Computed values

[r²SCAN+D3(BJ)] hexagonal Sb2Te (space group P-3m1), +3% biaxial (0001) strain at constant perpendicular cell length (remark: without LO-TO splitting): ω_max(Γ) = 166 cm-1; vs lab value: Sb2Te (P-3m1): highest zone-centre phonon 162 cm⁻¹ (film, Raman at room temperature)
[PBEsol] CaRh2Zn2B (space group P4/mmm) (remark: without LO-TO splitting): ω_max(Γ) = 589 cm-1
[HSE06+D3] Kr (space group P63/mmc): lowest Γ-point phonon frequency excluding acoustic modes (imaginary reported as negative) = 18.10 cm-1
[rigid-ion Morse (force field)] Mg2GeO4 (space group Fd-3m), at p = 6 GPa: lowest Γ-point phonon frequency excluding acoustic modes (imaginary reported as negative) = 201.3 cm-1
[WC] LuInO2F2 (space group Pc): effective mass of electrons = 0.35 m_0
[PBEsol] BaB2HfO6 (space group R-3), +1% uniaxial deformation along [11-20]: strain energy per atom = 0.685 meV atom⁻¹, longitudinal stress in uniaxial tension (+) or compression (−) = 1.725 GPa
[PET-OMat-S (machine-learned potential)] PrAuSn (space group P63mc): formation energy = -0.8 eV atom⁻¹
[optB88-vdW] TiHfNiAu (space group P4mm): formation energy = -0.4 eV atom⁻¹
[LDA (VWN)] TiNbGe2Si2 (space group C2): electronic DOS in a window of about ±0.2 eV centered on the Fermi energy = 0.306 states/eV per atom
[r²SCAN] Ba4N2HBr (space group R-3m), +1.5% biaxial strain in the (0001) plane: a = 4.137 Å, unit cell dimension c = 43.97 Å, ρ = 5.031 g cm⁻³, mean distance to the closest neighbouring atom = 2.914 Å, shortest Br–neighbor distance in the first coordination shell = 3.454 Å, maximum first-shell Br–neighbour separation r_max = 3.454 Å
[HSE06] SrCaAu2Zn (space group Imm2), +2% [001] uniaxial strain, lateral dimensions fixed: lowest Γ-point phonon frequency excluding acoustic modes (imaginary reported as negative) = 53.01 cm-1
[HSE06] BAl2P2As (space group I-4m2): theoretical lowest direct bandgap = 1.637 eV
[LDA] CaO (space group P63/mmc), +1.5% biaxial strain parallel to (0001): cell volume per atom = 13 Å3/atom; vs lab value: unstrained CaO (Fm-3m): volume 13.92 Å³/atom (300 K, diffraction)
[TPSS] BeCdZn2S4 (space group R3m): hole effective mass (harmonic mean over directions) = 0.553 m_0
[MACE-MPA-0 (machine-learned potential)] β-PbO2 (space group P42/mnm), -1.5% uniaxial strain along [100] (remark: without LO-TO splitting): ω_max(Γ) = 601 cm-1; vs lab value: unstrained PbO2 (P42/mnm): highest zone-centre phonon 653 cm⁻¹ (Raman)
[SCAN] InSiCN (space group P3m1): theoretical lowest direct bandgap = 1.898 eV
[PET-OMAD-S (machine-learned potential)] Ge4S3Te (space group C2/m): lowest Γ-point phonon frequency excluding acoustic modes (imaginary reported as negative) = -101.9 cm-1
[PBEsol] AlSnS2 (space group R-3m) (remark: without LO-TO splitting): ω_max(Γ) = 427 cm-1
[PBEsol] SrPt2ZnIn (space group I-4m2): electrical resistivity at 300 K = 12 μΩ cm
[PBEsol] ScZn2 (space group P-3m1): bulk modulus = 86 GPa
[r²SCAN] Cu2CdGeS2Se2 (space group Fmm2), -3.6% biaxial (001) strain at constant perpendicular cell length (remark: without LO-TO splitting): ω_max(Γ) = 381 cm-1
[MEAM (force field)] L12 PtNi3 (space group Pm-3m), +0.5% biaxial strain parallel to (001) (remark: without LO-TO splitting): ω_max(Γ) = 276 cm-1
[AM05] ScNbSn (space group P4/nmm): electronic DOS in a window of about ±0.4 eV centered on the Fermi energy = 0.815 states/eV per atom
[PBEsol] ordered Cd0.2Zn0.8Se0.8Te0.2 (space group Cm): lowest Γ-point phonon frequency excluding acoustic modes (imaginary reported as negative) = 44.96 cm-1